DFT results

Formula; Symmetry; Case; Theory; Remark; Result; measured
BSnN₂Cl; I4̄m2, #119; -; GGA-PBEsol; doubtful: the cell is unstable against strain in DFT; "C11 119.5 GPa; C12 140.2 GPa; C13 86.89 GPa; C33 286.9 GPa; C44 29.47 GPa"; -
BiIn₃; Fm3̄m, #225; -; PET-OMat-S (machine-learned potential); -; "C11 17.52 GPa; C12 32.06 GPa; C44 -3.51 GPa"; -
NaAsNBr; R3m, #160; -; PET-MAD-S 1.6 (machine-learned potential); -; "C11 -230.8 GPa; C12 388.7 GPa; C13 32.41 GPa; C33 101.9 GPa; C44 33.05 GPa"; -
CuMoTi; F4̄3m, #216; -; EAM (force field); -; "C11 93.12 GPa; C12 97.03 GPa; C44 -4.26 GPa"; -
Y₃AgS₃TeSe; P6̄, #174; -; SevenNet-0 (machine-learned potential); -; "C11 42.84 GPa; C12 45.59 GPa; C13 20.72 GPa; C33 48.21 GPa; C44 2.78 GPa"; -
fluorite-type CuAl₂; -; -; EAM (force field); -; "C11 121.6 GPa; C12 83.69 GPa; C44 -6.83 GPa"; -
RuCo2Si6; P-3m1; -; SevenNet-0 (machine-learned potential); -; "C11 171.6 GPa; C12 152.1 GPa; C13 167.4 GPa; C33 231.9 GPa; C44 29.11 GPa"; -
GaNi₂Ru; Fm3̄m, #225; -; MACE-MPA-0 (machine-learned potential); -; "C11 161.1 GPa; C12 208.9 GPa; C44 81.68 GPa"; -
Cu₂Se; Fm3̄m, #225; on the lattice of Cu2S; PBE+D4; -; "C11 181.0 GPa; C12 183.1 GPa; C44 8.72 GPa"; -
HfSi₄C₅; R3m, #160; -; PET-MAD-S 1.6 (machine-learned potential); -; "C11 409.2 GPa; C12 110.2 GPa; C13 83.12 GPa; C33 469.9 GPa; C44 -15.03 GPa"; -
GaCuF₄; R3̄m, #166; -; SevenNet-0 (machine-learned potential); -; "C11 88.61 GPa; C12 117.3 GPa; C13 89.46 GPa; C33 129.1 GPa; C44 9.21 GPa"; -
CdCuNaTe₂; P4̄m2, #115; -; PET-OMat-S (machine-learned potential); -; "C11 57.66 GPa; C12 19.61 GPa; C13 26.56 GPa; C33 59.94 GPa; C44 -20.50 GPa"; -
AuBiO2; P4mm; -; SevenNet-l3i5 (machine-learned potential); doubtful: it relaxed to a cell whose proportions differ from the given one's by over 8%; "C11 41.06 GPa; C12 41.38 GPa; C13 -0.71 GPa; C33 43.90 GPa; C44 -8.09 GPa"; -
InIrP; F4̄3m, #216; -; PET-MAD-S 1.6 (machine-learned potential); -; "C11 172.9 GPa; C12 126.6 GPa; C44 -10.78 GPa"; -
W₂CSi; R3̄m, #166; -; PET-OMAD-S (machine-learned potential); -; "C11 288.1 GPa; C12 269.0 GPa; C13 201.2 GPa; C33 507.1 GPa; C44 -5.84 GPa"; -
cuprite-type Ag₂O; -; -; GGA-PBE; -; "C11 73.70 GPa; C12 73.58 GPa; C44 -3.07 GPa"; -
SnZnO₂; P4mm, #99; -; PBE+D3(BJ); doubtful: the cell is unstable against strain in DFT; "C11 90.45 GPa; C12 83.82 GPa; C13 9.53 GPa; C33 20.30 GPa; C44 -5.18 GPa; G_H 12.53 GPa"; -
SrSnO2; P4mm; -; PET-OMat-S (machine-learned potential); doubtful: it relaxed to a cell whose proportions differ from the given one's by over 8%; "C11 51.60 GPa; C12 80.03 GPa; C13 25.90 GPa; C33 14.59 GPa; C44 12.22 GPa"; -
MnRhNiGe; F-43m; -; PET-OMat-S (machine-learned potential); -; "C11 125.5 GPa; C12 188.7 GPa; C44 69.48 GPa"; -
AgSbO₃; R3̄, #148; on the lattice of KSbO3; GGA-PBE; -; "C11 111.3 GPa; C12 25.86 GPa; C13 -33.28 GPa; C33 -27.77 GPa; C44 -9.42 GPa"; -
CdPbTe₂; P3m1, #156; -; SevenNet-l3i5 (machine-learned potential); -; "C11 35.30 GPa; C12 21.53 GPa; C13 20.47 GPa; C33 44.27 GPa; C44 0.35 GPa"; -
rocksalt MoN; -; -; PET-OMAD-S (machine-learned potential); doubtful: the cell is unstable against strain in DFT; "C11 501.6 GPa; C12 163.8 GPa; C44 -24.94 GPa"; -
β-Co; -; -; GGA-PBE; -; "C11 300.7 GPa; C12 184.8 GPa; C44 144.0 GPa; Poisson's ratio (Voigt–Reuss–Hill average) 0.305; aggregate compressional wave velocity V_P 6.302 km s⁻¹; polycrystalline transverse sound velocity 3.336 km s⁻¹"; "C11 = 225 GPa (298 K), C12 = 160 GPa (298 K), C44 = 92 GPa (298 K), Poisson's ratio = 0.337 (β (fcc), 298 K); Co (P63/mmc): longitudinal speed of sound = 5.73 km/s (298 K), transverse speed of sound = 3000 m/s"
YSn3; Fm-3m; -; rev-vdW-DF2; doubtful: the cell is unstable against strain in DFT; "C11 17.02 GPa; C12 65.71 GPa; C44 7.07 GPa"; -
Al₆NAs₅; P3m1, #156; -; PET-OMat-S (machine-learned potential); doubtful: the cell is unstable against strain in DFT; "C11 1.55 GPa; C12 172.6 GPa; C13 37.60 GPa; C33 161.1 GPa; C44 22.61 GPa"; -
YAgS₂; R3̄m, #166; on the lattice of NaYS2; PET-MAD-S 1.6 (machine-learned potential); -; "C11 107.5 GPa; C12 45.03 GPa; C13 36.44 GPa; C33 70.87 GPa; C44 -7.79 GPa"; -
SnY₂ZnS₆; P6̄m2, #187; -; PET-OMat-S (machine-learned potential); -; "C11 64.89 GPa; C12 65.87 GPa; C13 57.77 GPa; C33 83.44 GPa; C44 32.27 GPa"; -
Cu₂CaS₂; I4/mmm, #139; -; PET-OMat-S (machine-learned potential); -; "C11 143.9 GPa; C12 37.03 GPa; C13 49.68 GPa; C33 135.7 GPa; C44 -1.90 GPa"; -
TaGe; F4̄3m, #216; -; PET-OMAD-S (machine-learned potential); -; "C11 114.2 GPa; C12 93.52 GPa; C44 0.20 GPa"; -
fluorite-type ZrH₂; -; -; PET-OMat-S (machine-learned potential); doubtful: the cell is unstable against strain in DFT; "C11 102.9 GPa; C12 137.2 GPa; C44 20.30 GPa"; -
PdPtSi; F4̄3m, #216; -; MACE-MPA-0 (machine-learned potential); -; "C11 72.57 GPa; C12 154.5 GPa; C44 -142.3 GPa"; -
MgZn3Bi2S; P4/mmm; -; PET-MAD-S 1.6 (machine-learned potential); -; "C11 88.92 GPa; C12 23.35 GPa; C13 16.10 GPa; C33 118.7 GPa; C44 15.27 GPa"; -